Simulation summary

compound & space group & case & expt. & method & remark & result \\
\hline
MoPt₃ & Pmmn, #59 & - & - & r²SCAN & - & lowest ω_opt(Γ) (< 0 if imaginary) 86.20 1/cm \\
mercuric selenide (HgSe) & P3₂21, #154 & uniaxial [11̄00] strain of -0.75% & unstrained HgSe (F-43m): volume 28.07 Å³/atom (diffraction) & LDA & - & atomic volume 24.0 Å^3/atom \\
CaMn₂Bi₂ & P3̄m1, #164 & - & - & HISS & not the ground state & net magnetization 2.00 μB/atom \\
TiTaWPt & P4mm, #99 & - & - & N12-SX & - & mean density of states in a window of roughly ±0.2 eV centred on EF 0.470 states/eV per atom; average vF 5.007 10⁵ m/s \\